formula, space group, case, theory, remark, highest optical phonon frequency at Γ [cm^-1], observed
rhombohedral ordered Ge0.25Si0.75, "R3m, rhombohedral", "biaxial ε∥ = +1.5%, (0001) plane", DFT-PBEsol, without LO-TO splitting, 475, "Ge0.25Si0.75 (diamond-type random alloy, Fd-3m): highest zone-centre phonon = 502 cm⁻¹ (film, 300 K, Raman scattering)"
L12 Pt3Fe, "Pm-3m, cubic", -, SevenNet-l3i5 (machine-learned potential), not the ground state; without LO-TO splitting, 189, -
trigonal H6 K1 La1 Zn1, "P3m1, trigonal", -, DFT-PBEsol, without LO-TO splitting, 1306, -
Nb2S5, I4/mmm, -, WC, without LO-TO splitting, 512, -
cubic O4 Pd3 Zn1, "Pm-3n, cubic", -, DFT-PBE, without LO-TO splitting, 583, -
TiN (titanium nitride), -, "biaxial ε∥ = +1.5%, (001) plane", GFN1-xTB (tight binding), without LO-TO splitting, 314, -
NbVSi2, Immm, -, PET-MAD-S 1.6 (machine-learned potential), without LO-TO splitting, 391, -
MoS2, -, "sheet, +1.5% biaxial strain in its plane", DFT-PBE, without LO-TO splitting, 451, -
orthorhombic Na2 O2 Pt1, "Immm, orthorhombic", "biaxial ε∥ = -2.4%, (001) plane", PET-OMAD-S (machine-learned potential), without LO-TO splitting, 583, -
Sr2HfTiO6, I4/m, on the lattice of Sr2HfZrO6, DFT-PBEsol, without LO-TO splitting, 744, -
tetragonal InBi (indium bismuthide), "P4/nmm, tetragonal", "ε_[001] = -2.4%, uniaxial", PBE+D3(BJ), "doubtful: the pseudopotential, basis or grid may have caused an error; without LO-TO splitting", 123, -
tetragonal Ba2 Ga1 O6 Ta1, "P4/mmm, tetragonal", -, MACE-MPA-0 (machine-learned potential), without LO-TO splitting, 675, -
cubic C4 Ge1 P8 Si1, "P-43m, cubic", -, PET-OMAD-S (machine-learned potential), without LO-TO splitting, 1369, -
tetragonal Cu1 H3 K1, "I4/mcm, tetragonal", "[110] axis strained by +2.4%, remaining dimensions unchanged", DFT-r2SCAN, "doubtful: the cells may differ in a second way, such as a distortion that only some of them made, so their differences needn't come from the stated change; without LO-TO splitting", 1654, -
orthorhombic Co3 Cu2 Pt1, "Cmmm, orthorhombic", -, EAM (force field), doubtful: it relaxed to a cell whose proportions differ from the given one's by over 8%; without LO-TO splitting, 292, -
tetragonal Al1 As4 B2 Ga1, "P-42m, tetragonal", -, DFT (LDA), without LO-TO splitting, 618, -
CuInS2, Pmn21, -, DFT-PBE, without LO-TO splitting, 327, CuInS2 (I-42d): highest zone-centre phonon = 328 cm⁻¹ (infrared spectroscopy)
tetragonal Cd2 Hg2 O3 S1, "P4/mmm, tetragonal", -, DFT-PBE, without LO-TO splitting, 476, -
cubic B1 F4 I1 Pb1, "F-43m, cubic", -, PET-MAD-S 1.6 (machine-learned potential), without LO-TO splitting, 1007, -
ordered CdS0.5Se0.5, -, "2D form, fixed Sn2SSe cell", DFT-PBEsol, without LO-TO splitting, 268, -
hcp rhenium, -, pressurized to 15 GPa, DFT-r2SCAN, without LO-TO splitting, 119, -
t-tellurium, -, "(0001)-plane biaxial strain: +2.4%, cell clamped out of plane", r2SCAN+D3(BJ)-ATM, without LO-TO splitting, 143, "unstrained Te (trigonal, P3121): highest zone-centre phonon = 140 cm⁻¹ (300 K, Raman scattering)"
cubic O6 S2 Zr1, "Pa-3, cubic", -, MACE-MPA-0 (machine-learned potential), without LO-TO splitting, 923, -
half-Heusler MgNiBi, F-43m, at 3 GPa, DFT-r2SCAN, without LO-TO splitting, 243, -
trigonal ZnSiN2 (zinc silicon nitride), "P3m1, trigonal", pressurized to 1.5 GPa, PET-OMAD-S (machine-learned potential), without LO-TO splitting, 1006, -
PbFCl-type zirconium oxysulfide, -, "ε_[110] = -3%, uniaxial", PET-OMAD-S (machine-learned potential), without LO-TO splitting, 611, -
rock salt hafnium carbide, "Fm-3m, cubic", -, DFT-PBE, without LO-TO splitting, 426, -
YTlO3, R32, on the lattice of YInO3, DFT-r2SCAN, without LO-TO splitting, 610, -
tetragonal Au1 Cu1 Mg6, "P4/mmm, tetragonal", -, PET-OMat-S (machine-learned potential), without LO-TO splitting, 298, -
HfZr3Cr2N6, P-3m1, -, MACE-MPA-0 (machine-learned potential), without LO-TO splitting, 456, -
monoclinic Nb1 S3 Se5 W3, "Pm, monoclinic", -, GFN1-xTB (tight binding), without LO-TO splitting, 402, -
Mg2Br3I, P3m1, +1.5% uniaxial strain along [11-20], PBE+D3(BJ), without LO-TO splitting, 319, -